DFT results

BaSr<sub>2</sub>Y<sub>6</sub>O<sub>12</sub> (P-6, hexagonal) by DFT (r2SCAN) → atomic volume 15.0 Å³/atom
V<sub>3</sub>Ir<sub>2</sub>Pt (Imma, orthorhombic) by DFT (r2SCAN) → atomic volume 13.8 Å³/atom
TiTa<sub>5</sub>C<sub>6</sub> (C2/m, monoclinic) by DFT (r2SCAN) → atomic volume 11.0 Å³/atom
Ba<sub>3</sub>NiZn<sub>3</sub> (C2/m, monoclinic) by DFT (r2SCAN) → atomic volume 30.0 Å³/atom
Na6FeF8 (Immm) by r2SCAN+U → atomic volume 13.0 Å³/atom
Zr<sub>5</sub>CN<sub>4</sub> (I4/m, tetragonal) by DFT (r2SCAN) → atomic volume 12.3 Å³/atom
Hf<sub>3</sub>Rh<sub>4</sub>Si<sub>4</sub> (Immm, orthorhombic) by DFT (r2SCAN) → atomic volume 15.4 Å³/atom
C12H36AlCl3O6S6 (R-3) by r2SCAN+rVV10 → atomic volume 10.2 Å³/atom
MnGeSe3 (R-3) by r2SCAN+rVV10 → atomic volume 22.8 Å³/atom
Ba<sub>2</sub>Pd<sub>6</sub>ZnIn (R-3, rhombohedral) by DFT (r2SCAN) → atomic volume 22.2 Å³/atom
YMgRh4Sb2 (R-3m) by DFT (r2SCAN) → atomic volume 17.4 Å³/atom
Ta<sub>3</sub>MoCr<sub>8</sub> (P3m1, trigonal) by DFT (r2SCAN) → atomic volume 13.5 Å³/atom
InGaWO<sub>6</sub> (P-31c, trigonal) by DFT (r2SCAN) → atomic volume 11.4 Å³/atom
Cs<sub>3</sub>Ag<sub>2</sub>NpBr<sub>9</sub> (P-3m1, trigonal) by r2SCAN+U → atomic volume 36.2 Å³/atom
CeAg2Ge2 (I4/mmm) by DFT (r2SCAN) → atomic volume 20.5 Å³/atom [measured: volume = 20.30 Å³/atom (diffraction)]
BaLaInO4 (Pca21) by DFT (r2SCAN) → atomic volume 16.4 Å³/atom
CsTlCeCl6 (P-31c) by r2SCAN+rVV10 → atomic volume 37.3 Å³/atom
Co<sub>5</sub>Ni<sub>6</sub>Pd (Cmmm, orthorhombic) by DFT (r2SCAN) → atomic volume 11.0 Å³/atom
CsMn<sub>3</sub>O<sub>6</sub> (C2/m, monoclinic) by r2SCAN+U → atomic volume 15.5 Å³/atom
Au4Zn3 (R-3) by DFT (r2SCAN) → atomic volume 16.0 Å³/atom
MgHf<sub>5</sub>Rh<sub>6</sub> (Immm, orthorhombic) by DFT (r2SCAN) → atomic volume 16.9 Å³/atom
MgTiO(BO<sub>3</sub>) (Pmc2<sub>1</sub>, orthorhombic) by r2SCAN+U → atomic volume 9.9 Å³/atom
MnCoSb<sub>2</sub> (Pmma, orthorhombic) by DFT (r2SCAN) → atomic volume 19.0 Å³/atom
Ni4RuPt3 (C2/m) by DFT (r2SCAN) → atomic volume 13.0 Å³/atom
Hf<sub>3</sub>RuIr<sub>2</sub> (Cmmm, orthorhombic) by DFT (r2SCAN) → atomic volume 17.2 Å³/atom
La<sub>2</sub>RhPd<sub>3</sub>As<sub>4</sub> (P-4m2, tetragonal) by DFT (r2SCAN) → atomic volume 19.4 Å³/atom
Ba<sub>6</sub>Cu<sub>11</sub>F<sub>34</sub> (P-1, triclinic) by r2SCAN+U → atomic volume 13.5 Å³/atom [measured: volume = 13.69 Å³/atom (diffraction)]
Yb<sub>2</sub>Pd<sub>2</sub>In (P4/mbm, tetragonal) by DFT (r2SCAN) → atomic volume 21.8 Å³/atom
Ba3InBi3 (Cmce) by r2SCAN+rVV10 → atomic volume 41.9 Å³/atom
Na<sub>6</sub>BaBr<sub>8</sub> (Fm-3m, cubic) by r2SCAN+rVV10 → atomic volume 28.7 Å³/atom
La<sub>3</sub>Zn<sub>2</sub>Ge (P-3m1, trigonal) by DFT (r2SCAN) → atomic volume 26.5 Å³/atom
GaMo<sub>4</sub>Se<sub>4</sub>S<sub>4</sub> (F-43m, cubic) by DFT (r2SCAN) → atomic volume 19.9 Å³/atom